DFT results

| compound | symmetry | system | functional | remark | result | measured |
|---|---|---|---|---|---|---|
| diamond (C), doped with 10^20.1 cm⁻³ B, grown at 1700 °C | - | - | VASP (PBEsol with hybrid band edges) | - | log₁₀ of the hole density in cm⁻³ 18.43; log10 of the solubility limit in cm⁻³ 19.76; dopant chemical potential relative to saturation 0.239 eV | - |
| europium trifluoride (EuF₃) | P6₃/mmc | - | the Hubbard-I limit (on PBEsol, with multiplets scaled to measurement) | - | f-ion oxidation state (Hubbard-I) 3; Hubbard-I charge-transfer energy ΔCT (filled bands → f shell) 4.7 eV | - |
| Ga-doped Ge (10^19.95 cm⁻³) grown at 900 °C | - | - | VASP (PBEsol with hybrid band edges) | - | log₁₀ of the hole density in cm⁻³ 19.95; acceptor level above the valence band maximum 0.00817 eV; base-10 logarithm of the compensating charge per cubic centimeter 13.03; dopant chemical potential relative to saturation -0.491 eV | - |
| indium antimonate (InSbO₄) | P2₁2₁2 | - | optB86b-vdW | - | mass density 6.79 g/cm³; energy relative to competing phases 29 meV/atom | InSbO4 (tetragonal, P42/mnm): density = 6.89 g/cm³ (calculated from lattice parameters) |
| calcium complexed with sulfur in Ga₃₂In₄N₃₆ | - | - | HSE06 with charge correction, and PBE+U band edges corrected to HSE06 | - | transition level referenced to the VBM 0.5273 eV; emission energy 1.91 eV | - |
| CaAgP₃O₉ | P1̄ | - | DFT (r2SCAN) | - | atomic volume 13 Å³ per atom | - |
| AcSnI | P-3m1 | - | r²SCAN+rVV10 | - | atomic volume 40 Å³ per atom | - |
| Cs2Zn5O6 | F222 | (001) surface | r²SCAN+rVV10 | - | surface formation energy 0.3 J m⁻² | - |
| TiN: the TiN(001) surface with 1 O and 2 H added, and 1 Ti removed, structure da1e3b | - | - | Our DFT code (PBEsol) | - | E_rel (start = 0) -1.42 eV | - |
| Lu₅ScGa₁₀O₂₄ | C2 | - | DFT (r2SCAN) | - | net magnetic moment μ 0.0 Bohr magnetons per atom | - |
| Ra₂ScGaO₅ | P6̄m2 | - | NEVPT2 | - | energy of the ⁴T2 crystal-field band of trivalent chromium 2.10 eV; ⁴A2→⁴T1(F) transition energy of Cr³⁺ 3.12 eV | - |
| AcPt₂Pb | Imma | - | r²SCAN+rVV10 | - | atomic volume 25 Å³ per atom | - |
| 10^17.5 cm⁻³ Na-doped SnSe from growth at 300 °C and anion share 1 | - | - | Our DFT code (r²SCAN) | an upper limit | base-10 logarithm of the compensating charge per cubic centimeter 12 | - |
| calcium metavanadate (CaV₂O₆) | C2/m | - | evGW0 from r²SCAN | - | minimum direct band gap (evGW0) 5.75 eV | - |
| YInSe₂ | R3̄m | - | DFT (r2SCAN) | - | atomic volume 29 Å³ per atom | - |
| BaB2O4 | Pbcn | - | DFT (r2SCAN) | - | theoretical smallest valence-to-conduction band separation at the same k-point 5.32 eV | - |
| bismuth(III) phosphate (BiPO₄) | Pbcn | - | DFT (r2SCAN) | - | theoretical smallest valence-to-conduction band separation at the same k-point 3.86 eV | - |
| 10^19.78 cm⁻³ Nb-doped MoS₂ from growth at 400 °C and anion share 0.3 | - | - | HSE06 defect energies with mass action | an upper limit | base-10 logarithm of the compensating charge per cubic centimeter 12 | - |
| chromium(III) oxychloride (CrOCl) | Pmmn | transition: Curie | r²SCAN+U+rVV10 fit to orders, mean field | - | mean-field TC from exchange constants fitted to the energies of magnetic configurations 127 K | - |
| Rb₂P₂S₆ | Immm | - | DFT (r2SCAN) | - | electronic dielectric permittivity εel (r2SCAN meta-GGA) 3.86 | - |
| Ca5Sn2S8 | Immm | - | DFT (r2SCAN) | - | formation energy from the elements -1.8 eV per atom | - |
| mixed I/H-terminated Si(111) (I:H = 2:1) | - | - | VASP (PBE) | counted from the hydrogen-terminated face | change in surface stress -0.751 N/m | - |
| ThRh₂ (112̄0) surface | P6₃/mmc | - | DFT (PBE) | - | work function φ 3.6 eV | - |
| LiTl₃Cl₆ | P2₁/c | - | hybrid DFT (HSE06) | - | theoretical band gap 2.5 eV | - |
| FeOF | Pmmn | - | r²SCAN+rVV10 | - | maximum local magnetic moment 3.83 μB; spontaneous magnetization 0.00 T; FM stabilisation energy against the most favourable competing order -195 meV per magnetic atom | FeOF (tetragonal, P42/mnm): ordered moment = 4.8 μB (for Fe, neutron diffraction) |
| Hf on nitride planes Al·Al·Al·Al·Al·Al·Al·Ga·Ga on GaN at −1% strain, In in channel plane 3 | - | - | Our DFT code (PBE) | planes in order from the GaN | sheet density 14.8 10¹²/cm²; mean energy barrier height 1.80 eV; buckling height of the least buckled nitride plane 0.59 Å; 2DEG depth z_2DEG 5.95 Å; intersubband spacing 1.02 eV | - |
| TeOBr2 | P21/m | - | DD-r²SCANH with spin-orbit coupling | - | offset of the lowest direct gap above the band gap computed with DD-r²SCANH 0.15 eV | - |
| Y₃Ni₄I | P6̄m2 | - | r²SCAN+rVV10 | the magnetic order is undecided | maximum local magnetic moment 0.45 μB; spontaneous magnetization 0.00 T; magnitude of the spin polarization at the Fermi level 0.0 %; FM stabilisation energy against the most favourable competing order -1 meV per magnetic atom | - |
| Cu₂BeSiS₄ | Pnma | S-site P | the study of a defect (r²SCAN+rVV10, against HSE06's band edges, with one trapped carrier's self-interaction removed) | - | formation energy of the defect with the Fermi level at mid-gap, under growth conditions that favour it 0.50 eV | - |
| IrGeAs | Pmn2₁ | - | DFT (r2SCAN) | - | net magnetic moment μ 0.0 Bohr magnetons per atom | - |
| boehmite (aluminum oxide hydroxide) | Cmc2₁ | - | DFT (r2SCAN) | - | electronic dielectric permittivity εel (r2SCAN meta-GGA) 2.74 | - |
| Zr₆Nb₂C₇ | Fm3̄m | - | DFT (r2SCAN) | - | atomic volume 13 Å³ per atom | - |